rhombohedral TiSn(BO3)2 (R-3) by HSE06 -> calculated VBM–CBM gap 3.17 eV
monoclinic CaVOS2 (C2/m) by HSE06 -> calculated VBM–CBM gap 0.00 eV
triclinic La2W2O9 by HSE06 -> calculated VBM–CBM gap 4.63 eV
rhombohedral Y2SnSe (R-3m) by HSE06 -> calculated VBM–CBM gap 0.00 eV
Ag3SbO4 (P4122) by HSEsol -> calculated VBM–CBM gap 1.12 eV
NaCl-type thorium monoantimonide by r2SCAN+rVV10 -> calculated VBM–CBM gap 0.00 eV
tetragonal Cu3GeS4 (I-42m) by r²SCAN -> calculated VBM–CBM gap 0.00 eV
orthorhombic CaB2C6 (Amm2) by DD-RSH-CAM -> calculated VBM–CBM gap 1.02 eV
cubic magnesium scandium sulfide (Fd-3m) by DD-r2SCANH -> calculated VBM–CBM gap 3.12 eV [lab value: band gap 3.0 eV (powder, 300 K, optical)]
Bi2MgTiO6 (R3) by r2SCANh -> calculated VBM–CBM gap 3.94 eV
tetragonal potassium perbromate (I41/a) by HSE06 -> calculated VBM–CBM gap 5.78 eV
monoclinic PdSnAs (P21/c) by HSE06 -> calculated VBM–CBM gap 0.00 eV